{"formula": "zinc blende ZnS(110)", "case": "11.4-Å-thick slab", "xc": "PBEsol", "computed smallest valence-to-conduction band gap at the same k-point [eV]": 2.356, "expt.": "bulk ZnS (F-43m): band gap = 3.7 eV (295 K, optical transmission)"}